Calculated properties

compound; space group; case; method; remark; result; observed
SrAgAs; P63/mmc; -2.4% uniaxial strain along [1-100]; LDA; -; "lattice constant a 4.369 Å; lattice constant c 8.230 Å; density 6.497 g/cm³; mean distance to the nearest neighbour 2.761 Å; shortest distance from As to its first shell of neighbours 2.529 Å; longest distance from As to its first shell of neighbours 2.551 Å"; unstrained SrAgAs (P63/mmc): a = 4.528, c = 8.294 Å (powder XRD)
Pd2Ge; P63/mmc; -; PBE; -; "lattice constant a 4.320 Å; lattice constant c 5.694 Å; density 10.30 g/cm³; mean distance to the nearest neighbour 2.612 Å; shortest distance from Pd to its first shell of neighbours 2.494 Å; longest distance from Pd to its first shell of neighbours 2.872 Å"; Pd2Ge (Fe2P type, P-62m): density 10.69 g/cm³ (X-ray density)
RuNiGa2; P4/mmm; -; LDA; -; "lattice constant a 2.971 Å; lattice constant c 5.607 Å; density 10.04 g/cm³; mean distance to the nearest neighbour 2.518 Å"; -
RhCuAl4; I422; -2% uniaxial strain along [001]; PBEsol; doubtful: the run may have ended in a false, metastable or unconverged electronic or spin state; "lattice constant a 6.028 Å; density 5.128 g/cm³; mean distance to the nearest neighbour 2.528 Å; shortest distance from Al to its first shell of neighbours 2.570 Å; longest distance from Al to its first shell of neighbours 3.196 Å; mean transverse strain 0.488 %"; -
K4ZnAs2; R-3m; -; PBEsol; -; "lattice constant a 5.688 Å; lattice constant c 26.71 Å; density 2.474 g/cm³; mean distance to the nearest neighbour 2.896 Å"; a = 5.753, c = 26.866 Å (293 K, diffraction structure refinement)
Ag3Sb; Pmm2; -; PBEsol; -; "lattice constant a 3.153 Å; lattice constant b 4.683 Å; lattice constant c 5.104 Å; density 9.814 g/cm³; mean distance to the nearest neighbour 2.899 Å; shortest distance from Sb to its first shell of neighbours 2.932 Å"; a = 2.979, b = 4.813, c = 5.215 Å (diffraction, on the paper's own axes), density 9.75 g/cm³ (dyscrasite, calculated from X-ray cell)
MoAg; Cmmm; -0.8% biaxial strain in the (001) plane; PBEsol; -; "lattice constant a 3.375 Å; lattice constant b 3.983 Å; lattice constant c 4.644 Å; density 10.84 g/cm³; mean distance to the nearest neighbour 2.610 Å; shortest distance from Mo to its first shell of neighbours 2.610 Å"; -
ZrTi2Co3P3; Ima2; -; PBE; -; "lattice constant a 7.229 Å; lattice constant b 10.50 Å; lattice constant c 6.104 Å"; -
Hf4TiCN4; R3m; -1.5% biaxial strain in the (0001) plane; PBEsol; -; "lattice constant a 3.118 Å; lattice constant c 38.94 Å; density 12.61 g/cm³; mean distance to the nearest neighbour 2.207 Å; shortest distance from Hf to its first shell of neighbours 2.211 Å; longest distance from Hf to its first shell of neighbours 2.265 Å"; -
BiMnS3; C2/m; -; rev-vdW-DF2; -; "lattice constant a 6.411 Å; lattice constant b 10.92 Å; lattice constant c 6.577 Å; density 5.525 g/cm³; mean distance to the nearest neighbour 2.408 Å; β of the conventional cell 109.9 °"; -
ordered Zr0.5Hf0.5O2; P-4m2; +1% biaxial strain in the (001) plane; PBE; -; "lattice constant a 3.641 Å; lattice constant c 5.234 Å; density 7.984 g/cm³; mean distance to the nearest neighbour 2.081 Å; shortest distance from Hf to its first shell of neighbours 2.076 Å; longest distance from Hf to its first shell of neighbours 2.076 Å"; -
GdAl3BC2; P63mc; -; PBE+U; -; "lattice constant a 3.502 Å; lattice constant c 17.84 Å"; -
MgMnO2; I41/amd; -; PBE+U; -; "lattice constant a 6.195 Å; lattice constant c 8.738 Å"; -
Cd2MgSe3; P3m1; +1.5% uniaxial strain along [1-100]; PBEsol; -; "lattice constant a 4.309 Å; lattice constant c 10.38 Å; density 4.894 g/cm³; mean distance to the nearest neighbour 2.603 Å; shortest distance from Cd to its first shell of neighbours 2.627 Å; longest distance from Cd to its first shell of neighbours 2.634 Å"; -
Zn5Sn; R32; -; PBE; -; "lattice constant a 4.622 Å; lattice constant c 18.14 Å; density 6.612 g/cm³; mean distance to the nearest neighbour 2.681 Å"; -
In2CTe; R3m; -2% biaxial strain in the (0001) plane; PBEsol; -; "lattice constant a 3.868 Å; lattice constant c 21.89 Å; density 6.484 g/cm³; mean distance to the nearest neighbour 2.347 Å; shortest distance from In to its first shell of neighbours 2.170 Å; longest distance from In to its first shell of neighbours 2.262 Å"; -
Y2ZnO4; R3m; -4.5% biaxial strain in the (11-20) plane; PBE; -; "lattice constant a 3.586 Å; lattice constant c 25.53 Å; density 5.146 g/cm³; mean distance to the nearest neighbour 2.088 Å; shortest distance from Y to its first shell of neighbours 2.129 Å; longest distance from Y to its first shell of neighbours 2.479 Å"; -
NaMnAsO4; Pnma; -; PBE+U; -; "lattice constant a 11.01 Å; lattice constant b 6.483 Å; lattice constant c 5.250 Å"; a = 10.853, b = 6.383, c = 5.157 Å (diffraction, on the paper's own axes)
KNaFe4As4; Cmmm; spins ferromagnetic; PBE; -; "lattice constant a 5.265 Å; lattice constant c 5.265 Å; density 5.132 g/cm³; mean distance to the nearest neighbour 2.533 Å"; -
Ba2YCu4O8; Cmmm; -; PBE; -; "lattice constant a 3.890 Å; lattice constant b 27.50 Å; lattice constant c 3.881 Å; density 5.964 g/cm³; mean distance to the nearest neighbour 2.056 Å"; a = 3.842, c = 27.235 Å (orthorhombic Y124, Ammm, ceramic, Ammm setting, X-ray diffraction, on the paper's own axes), density 6.1 g/cm³
GaAlNAs; P3m1; -1.2% uniaxial strain along [11-20]; PBEsol; -; "lattice constant a 3.523 Å; lattice constant c 5.996 Å; density 4.825 g/cm³; mean distance to the nearest neighbour 2.079 Å; shortest distance from Ga to its first shell of neighbours 1.969 Å; longest distance from Ga to its first shell of neighbours 1.969 Å"; -
ordered HfS1.4Se0.6; P3m1; -; PBE+D3(BJ); -; "lattice constant a 3.638 Å; lattice constant c 29.34 Å; density 6.685 g/cm³; mean distance to the nearest neighbour 2.575 Å"; -
Ta2WC3; C2/m; at 5 GPa; PBEsol; -; "lattice constant a 13.51 Å; lattice constant b 3.106 Å; lattice constant c 6.194 Å; density 15.26 g/cm³; mean distance to the nearest neighbour 2.185 Å; shortest distance from W to its first shell of neighbours 2.181 Å"; -
Pd2GeSi; Pmn21; +2% biaxial strain in the (100) plane; PBEsol; -; "lattice constant a 3.359 Å; lattice constant b 5.802 Å; lattice constant c 6.279 Å; density 8.510 g/cm³; mean distance to the nearest neighbour 2.480 Å; shortest distance from Si to its first shell of neighbours 2.439 Å"; -